DFT results

Mg3Se2S [P-3m1] was studied in HSE06 hybrid DFT, where its calculated Eg^dir equals 3.71 eV.
LuAs3O9 [Cc] was studied in HSE06 hybrid DFT, where its calculated Eg^dir equals 5.42 eV.
RbK2(CO3)F [C2] was studied in HSE06 hybrid DFT, where its calculated Eg^dir equals 5.70 eV.
Within HSE06 hybrid DFT, Ba2NF [R-3m] is found to have a calculated Eg^dir of 1.91 eV and a calculated band gap including spin-orbit coupling of 1.89 eV.
Within HSE06 hybrid DFT, Zr3WN6 [Cmc2_1] is found to have a calculated Eg^dir of 2.94 eV.
Within HSE06 hybrid DFT, TaWO5 [C2/c] is found to have a calculated Eg^dir of 1.58 eV.
cation-ordered orthorhombic ZnTiN2 was studied in HSE06 hybrid DFT, where its calculated Eg^dir equals 3.97 eV.
Within HSE06 hybrid DFT, U2V2O11 [P2_1/c] is found to have a calculated Eg^dir of 4.27 eV.
ordered CdSe0.2S0.8 [R3m] was studied in HSE06+D3, where its calculated Eg^dir equals 1.77 eV, its crystal density equals 5.08 g/cm³ and its decomposition energy ΔEd (compound minus competing phases) equals 6 meV atom⁻¹.
CdInAsS [R3m] was studied in HSE06 hybrid DFT, where its calculated Eg^dir equals 0.92 eV and its calculated band gap including spin-orbit coupling equals 0.79 eV.
Within HSE06 hybrid DFT, Al3Si2P3 [R3m] is found to have a calculated Eg^dir of 1.34 eV.
Within HSE06 hybrid DFT, orthorhombic perovskite CaVO3 is found to have a calculated Eg^dir of 1.70 eV.
La3InO6 [Cmc2_1] was studied in HSE06 hybrid DFT, where its calculated Eg^dir equals 4.41 eV.
Within HSE06 hybrid DFT, AgAl3As2Se2 [P-4m2] is found to have a calculated Eg^dir of 2.07 eV and a calculated band gap including spin-orbit coupling of 2.00 eV.
rock-salt RbBr was studied in HSE06 hybrid DFT, where its calculated Eg^dir equals 5.44 eV. Measurements on RbBr (Fm-3m) find a band gap of 7.4 eV (rocksalt).
Within HSE06 hybrid DFT, Ho3ScO6 [R-3] (remark: 4f levels left out) is found to have a calculated Eg^dir of 6.09 eV.
Within HSE06 hybrid DFT, Ag3AsS3 [R3c] is found to have a calculated Eg^dir of 2.47 eV. Measurements on it find a smallest direct gap of 2.17 eV (optical absorption).
Within PBE0, Cd3Al2Si3O12 [Ia-3d] is found to have a calculated Eg^dir of 5.81 eV, a calculated band gap including spin-orbit coupling of 5.69 eV, a crystal density of 5.37 g/cm³ and a decomposition energy ΔEd (compound minus competing phases) of 0 meV atom⁻¹.
Within HSE06 hybrid DFT, Ca3GaAs3 [Pnma] is found to have a calculated Eg^dir of 1.02 eV and a calculated band gap including spin-orbit coupling of 0.94 eV.
Within HSE06 hybrid DFT, LaZn2PN4 [I-42m] is found to have a calculated Eg^dir of 3.70 eV.
ordered ZnTe0.8Se0.2 [P3m1] was studied in HSE06 hybrid DFT, where its calculated Eg^dir equals 1.51 eV.
Within HSE06 hybrid DFT, AgGaTeSe [I2_12_12_1] is found to have a calculated Eg^dir of 1.32 eV.
Within HSE06 hybrid DFT, MgAl2GeN4 [Pmn21] is found to have a calculated Eg^dir of 4.85 eV and a calculated band gap including spin-orbit coupling of 4.85 eV.
Within HSE06 hybrid DFT, Ba2HBr2F [P4/nmm] is found to have a calculated Eg^dir of 4.68 eV.